HSE06@PBE predicts that Ba2CaWS6 in I4/m (+2% biaxial strain in the (100) plane) (remark: doubtful: the step to a band edge, which was taken from another method's bands, may not hold here) has a theoretical bandgap of 1.10 eV.
Experiment gives unstrained RbMnTe2 (I-4m2) a = 4.539, c = 15.055 Å (single crystal, single-crystal X-ray diffraction). PBE gives RbMnTe2 in I-4m2 (+2% biaxial strain in the (100) plane) a lattice parameter c of 15.10 Å, a D_calc of 4.547 g/cm3, a ⟨d_NN⟩ of 2.943 Å, a shortest Te nearest-neighbour distance of 2.643 Å, a longest Te–neighbour distance in the first coordination sphere of 2.654 Å and an out-of-plane strain ε_⊥ for the (100) orientation of -1.597 %.
SevenNet-l3i5 (machine-learned potential) gives TiNbC in P3m1, No. 156 (remark: without LO-TO splitting) a maximum zone-center phonon frequency (no LO-TO splitting) of 577 cm⁻¹.
SevenNet-l3i5 (machine-learned potential) gives AlTiSb2 in P-4m2, No. 115 a G_H of 9.24 GPa, an E_VRH of 26.05 GPa, an elastic constant C11 of 55.32 GPa, an elastic constant C12 of 36.90 GPa, an elastic constant C13 of 49.15 GPa and an elastic constant C33 of 70.67 GPa.
revTPSS predicts that Pt2V3Re3 in P-6m2, No. 187 (remark: doubtful: it includes the strain energy of another functional's geometry) has an enthalpy of formation of -0.22 eV per atom.
In experiments on unstrained CdTe (F-43m), the highest zone-centre phonon is 141 cm⁻¹ (Raman scattering). PBEsol gives zinc-blende CdTe in F-43m (+2.4% uniaxial strain along [001]) (remark: without LO-TO splitting) a maximum zone-center phonon frequency (no LO-TO splitting) of 143 cm⁻¹.
PBE gives ordered Mg0.5Zn0.5Sc2O4 in F-43m, No. 216 (keeping the MgZnGa4O8 lattice) a directional harmonic mean hole mass ⟨1/m_h*⟩⁻¹ of 1.112 m_0.
WC predicts that AlGa2N3 in P3m1, No. 156 (shear strain of +2.25% between the [1-100] and [0001] directions) has a m_e* of 0.19 m_0.
PBE gives WNbSi4 in P4/mmm an enthalpy of formation of -0.41 eV per atom.
Measurements on HfSe2 (1T, P-3m1) find a smallest direct gap of 2.02 eV (reflectivity). HSE06 predicts that hafnium diselenide in P42/nmc, No. 137 has a theoretical minimum direct band gap of 0.920 eV.
LDA gives alpha-quartz SiO2 in P3121 (+2.25% biaxial strain in the (0001) plane) a lowest optical phonon frequency at Γ (imaginary shown as negative) of 123.4 cm⁻¹.
rev-vdW-DF2 predicts that Sr2ZrTiO6 in I4/m (-1.5% uniaxial strain along [110]) (remark: doubtful) has a directional harmonic mean hole mass ⟨1/m_h*⟩⁻¹ of 1.969 m_0.
PBE gives NiCoBa2Se4 in P4mm, No. 99 (keeping the Ba2CoNiS4 lattice) a ⟨d_NN⟩ of 2.528 Å and a mean first-shell distance ⟨R⟩ for the Se site of 2.360 Å.
In the lab, In2O3 (Ia-3) shows a band gap of 2.6 eV. PBEsol gives In2O3 in Pbcn a theoretical minimum direct band gap of 0.892 eV.
r²SCAN predicts that Ir2P in Fm-3m has a density of electronic states g(E) within roughly 0.2 eV on either side of the Fermi level of 0.268 states/eV per atom and an average v_F of 10.99 10⁵ m/s.
PBE gives YScO3 in P63/mmc, No. 194 (at 3 gigapascals) a theoretical minimum direct band gap of 3.394 eV.
TPSS predicts that Cu2SbBr in R-3m, No. 166 has a density of electronic states g(E) within roughly 0.2 eV on either side of the Fermi level of 0.334 states/eV per atom and an average v_F of 7.036 10⁵ m/s.
Measurements on SnO (P4/nmm) find a smallest direct gap of 2.27 eV. r2SCAN+SOC gives tin monoxide in Pmn21, No. 31 a theoretical minimum direct band gap of 2.335 eV.
PET-OMAD-S (machine-learned potential) predicts that half-Heusler CoNbSb (+2.4% biaxial strain in (001), no Poisson relaxation) has a lowest optical phonon frequency at Γ (imaginary shown as negative) of 164.4 cm⁻¹.
Experiment gives ZrSiO4 (zircon, I41/amd) a formation enthalpy of -2033.4 kJ/mol. PBEsol predicts that ZrSiO4 in P-4m2 has an enthalpy of formation of -2.66 eV per atom.
AM05 gives AlFeBi2O6 in C2/m, No. 12 (at 8 gigapascals) an average volume per atom of 10.5 A^3/atom.
GFN1-xTB (tight binding) predicts that B4NP3 in R3m, No. 160 has a bulk modulus B_0 of 192 GPa.
PBEsol predicts that Cd2Mn3O8 in C2/m (on the lattice of Zn2Mn3O8) has a maximum spin magnetic moment on a single atom of 2.368 μ_B.
PBEsol gives Ta in Im-3m a density of electronic states g(E) within roughly 0.2 eV on either side of the Fermi level of 1.358 states/eV per atom and an average v_F of 5.868 10⁵ m/s.